Computed values

* Ru2Rh in C2/c, +2.4% [001] uniaxial strain: rVV10 DOS within ~0.2 eV of EF 0.905 states/eV per atom
* ZrPtS4 in P2/m, (100)-plane biaxial strain: -1.5%: PBE+D3(BJ) calculated lowest direct bandgap 0.776 eV
* siderite (iron carbonate), +3% [1-100] uniaxial strain: PBEsol magnetic moment per atom 0.80 μB per atom
* MgCu2 in I4/mmm, +1.5% [100] uniaxial strain: WC volume per atom 13.7 A^3/atom [measured: unstrained MgCu2 (Fd-3m): volume = 14.42 Å³/atom (diffraction)]
* NbTi3O8 in C222: MACE-MPA-0 (machine-learned potential) volume per atom 12.3 A^3/atom
* B4N3Sb in Imm2: PBE+D3(BJ) DOS within ~0.2 eV of EF 0.290 states/eV per atom
* ordered GeS0.5Se0.25Te0.25 in Pm, (001)-plane biaxial strain: -1%: PBE (remark: doubtful) effective mass of electrons 0.27 mₑ
* LiBaTiH6 in F-43m: PET-OMat-S (machine-learned potential) polycrystalline longitudinal sound velocity 4.473 km/s, transverse wave speed cT in a polycrystalline solid 2.495 km/s, elastic Debye temperature θD 343.4 K
* Hg3SSe2 in P-3m1, fixed Cd3SSe2 cell: r2SCAN+D4 calculated bandgap 0.00 eV
* ordered SrCl0.4Br1.6 in P4/n: HSE06@PBE calculated lowest direct bandgap 5.844 eV
* ordered Mg0.5Zn0.5O in Pmm2: PBEsol calculated lowest direct bandgap 2.189 eV [measured: Mg0.5Zn0.5O (alloy, P63mc): band gap = 4.5 eV (film)]
* Mg2BeZn3Te6 in P3m1: PET-MAD-S 1.6 (machine-learned potential) lowest optical phonon frequency at Γ (imaginary shown as negative) 22.80 cm⁻¹
* GePtS2Se2 in P3m1: PBE+D3(BJ) ρ_calc 6.747 g/cm³, mean nearest-neighbor separation 2.469 Å, a 3.591 Å, c 21.59 Å, mean distance d_avg of the 6 nearest atoms from the Ge site 2.518 Å
* PbNi3SnS2 in R-3m: PBE volume per atom 17.5 A^3/atom
* SnS (tin monosulfide) in Pnma, (010)-plane biaxial strain: -1.6%: PBEsol (remark: doubtful) ε(0) 53.3 [measured: unstrained SnS (orthorhombic, distorted NaCl, Pnma): static permittivity = 32]
* ZrSiS in P4/nmm, +1.2% biaxial strain in the (001) plane: PBE lowest optical phonon frequency at Γ (imaginary shown as negative) 122.8 cm⁻¹